crystal, symmetry, method, K_0 [GPa], experiment
MnCN2, P63/mmc, r2SCAN, 103, -
Zn2PdO3, #71, r2SCAN+rVV10, 136, -
Lu2Co3Ga9, Cmcm, r2SCAN, 126, -
GaAl3As4, #121, r2SCAN, 75, -
GdIn3O6, #206, r2SCAN, 160, -
SnBi6Sb2Se, #160, r2SCAN+rVV10, 36, -
WMoO4, P-421m, r2SCAN+U, 232, -
YInSn2, P4/mmm, PBEsol, 65, -
Hf2O3Se, #4, r2SCAN+rVV10, 138, -
LiBiSe2, #164, r2SCAN+rVV10, 41, -
LiCuSi, #194, r2SCAN, 85, -
OsAs2P2, #14, r2SCAN+rVV10, 159, -
MnV5O12, #6, r2SCAN+U, 242, -
SrYbHf2O6, #31, r2SCAN, 171, -
CoNi3Si8, #221, r2SCAN, 177, -
CaV2O6, #12, r2SCAN+U, 68, "bulk modulus 49.1 GPa (powder, high-pressure synchrotron X-ray diffraction)"
Sc2TiB5, Cmcm, r2SCAN, 202, -
TiN3, #129, r2SCAN, 48, -
Ir2Pt3P10, Pc, r2SCAN, 197, -
GeSiB5, #5, r2SCAN, 160, -
Fe3RuS8, R-3, r2SCAN+rVV10, 166, -
Hg3Cd3Zn2S8, R3m, r2SCAN+rVV10, 67, -
LuY2Ga3O9, #185, r2SCAN, 178, -
Bi2CoMnO6, #15, r2SCAN+U, 131, -
Na2MgMnF6, P21/c, r2SCAN+U, 72, -
GeO2, #122, r2SCAN, 28, "GeO2 (rutile, P42/mnm): bulk modulus 265 GPa"
Re8OsPt, #164, r2SCAN, 379, -
Mg3W3Si4O10S6F2, Cm, r2SCAN+rVV10, 70, -
In4Te7Se3, P2/m, r2SCAN+rVV10, 20, -
BeCl2, P42/nmc, r2SCAN+rVV10, 19, -
rock-salt TmSb, -, r2SCAN+rVV10, 70, -
W3O8, #55, r2SCAN, 209, -